Computed values

orthorhombic VWO5 (Pmn21, No. 31)
functional: HSE03
largest on-site spin moment: 0.678 μ_B

rhombohedral SrBiFeMnO6 (R3, No. 146), uniaxial strain ε = -3% along [0001]
functional: DFT-PBE
largest on-site spin moment: 3.812 μ_B
ΔE vs. the undeformed cell: 6.652 meV/atom
σ (uniaxial, tension positive): -5.694 GPa

trigonal Mn3HgSeSTe2 (P3m1, No. 156)
functional: WC
largest on-site spin moment: 4.245 μ_B

orthorhombic CsCrNb2O7 (Pmc21, No. 26)
functional: DFT (r2SCAN)
largest on-site spin moment: 2.940 μ_B

tetragonal CuNiVF6 (P42nm, No. 102)
functional: DFT (r2SCAN)
largest on-site spin moment: 2.170 μ_B

CaCr2O4 (Fd-3m), spins ferromagnetic
functional: DFT (r2SCAN)
largest on-site spin moment: 2.908 μ_B
expt.: CaCr2O4 (Pnma): ordered moment = 2.88 μB (for Cr, 1.5 K, neutron powder diffraction)

tetragonal DyBi2O4Br (P4/mmm, No. 123), at the lattice parameters of DyBi2O4Cl
functional: DFT-PBE
largest on-site spin moment: 4.829 μ_B

tetragonal Co3SSe2 (P4/nmm, No. 129)
functional: DFT (LDA)
largest on-site spin moment: 0.000 μ_B

Cr3Co4CuO12 (Im-3)
functional: PBE+U
largest on-site spin moment: 3.000 μ_B

triclinic Y2FeGe4O12 (P-1, No. 2)
functional: DFT (r2SCAN)
largest on-site spin moment: 3.650 μ_B

rhombohedral ScBi2FeO6 (R3, No. 146), (0001) plane strained biaxially by -1.2%
functional: DFT-PBEsol
largest on-site spin moment: 3.937 μ_B
ΔE vs. the undeformed cell: 3.687 meV/atom
mean in-plane normal stress in the tension-positive convention: -3.596 GPa

triclinic Rb2LaV2O7 (P-1, No. 2)
functional: DFT (r2SCAN)
largest on-site spin moment: 0.910 μ_B

hexagonal V2Ni12P7 (P-6, No. 174)
functional: DFT-PBE
largest on-site spin moment: 0.000 μ_B

monoclinic Na3AgNiO3 (Cc, No. 9)
functional: PBE+U
largest on-site spin moment: 1.640 μ_B

tetragonal FePt2Al (P4/mmm, No. 123)
functional: DFT-PBE
largest on-site spin moment: 2.820 μ_B

tetragonal BaMnSb2 (I4/mmm, No. 139)
functional: DFT-PBEsol
largest on-site spin moment: 3.618 μ_B
expt.: ordered moment = 3.95 μB (for Mn, at 4 K, by neutron diffraction, on a single crystal)

orthorhombic WVO4 (Cmmm, No. 65), FM
functional: hybrid DFT (HSE06)
largest on-site spin moment: 1.531 μ_B

cubic GeMn2O4 (Fd-3m, No. 227)
functional: DFT-PBE
remark: not the ground state
largest on-site spin moment: 4.087 μ_B

monoclinic TlV2CrF11 (C2/m, No. 12)
functional: DFT (r2SCAN)
largest on-site spin moment: 2.840 μ_B

thiospinel magnesium thiochromite, at 5 GPa
functional: AM05
largest on-site spin moment: 2.808 μ_B

orthorhombic ordered MnSe0.75Te0.25 (Pmm2, No. 25), under uniaxial strain of -3.6% in the [100] direction, other dimensions fixed
functional: DFT (r2SCAN)
largest on-site spin moment: 4.248 μ_B

trigonal AgCdNiF6 (P-31c, No. 163)
functional: DFT (r2SCAN)
largest on-site spin moment: 1.830 μ_B

monoclinic LiV5Cu6O12 (C2, No. 5)
functional: PBE+U
largest on-site spin moment: 1.900 μ_B

Li3Ni2NbO6 (C2/m)
functional: PBE+U
largest on-site spin moment: 1.770 μ_B

monoclinic Ca4LaCo5 (P21/m, No. 11)
functional: DFT-PBE
largest on-site spin moment: 1.150 μ_B

orthorhombic V3GaSn (Pnma, No. 62)
functional: DFT-PBE
largest on-site spin moment: 0.800 μ_B

LiNbO3-type manganese(II) titanate, at 2 GPa
functional: TPSS
largest on-site spin moment: 3.992 μ_B
expt.: MnTiO3 (R3c) at ambient pressure: ordered moment = 3.9 μB (for Mn, at 2 K, by neutron diffraction)

tetragonal Cs3Fe2F7 (I4/mmm, No. 139)
functional: DFT (r2SCAN)
largest on-site spin moment: 3.680 μ_B

TaWFe4 (P-3m1)
functional: DFT-PBE
largest on-site spin moment: 1.650 μ_B

monoclinic InVP2Cl2 (Pm, No. 6), (100) plane strained biaxially by -0.5%
functional: rev-vdW-DF2
largest on-site spin moment: 1.747 μ_B
ΔE vs. the undeformed cell: 0.211 meV/atom
mean in-plane normal stress in the tension-positive convention: -0.263 GPa

corundum vanadium(III) oxide (R-3c, No. 167)
functional: DFT (LDA)
largest on-site spin moment: 0.863 μ_B
expt.: ordered moment = 1.2 μB (for V)

CoZnO2 (P3m1), +1.5% biaxial strain in the (0001) plane
functional: TPSS
remark: not the ground state
largest on-site spin moment: 2.562 μ_B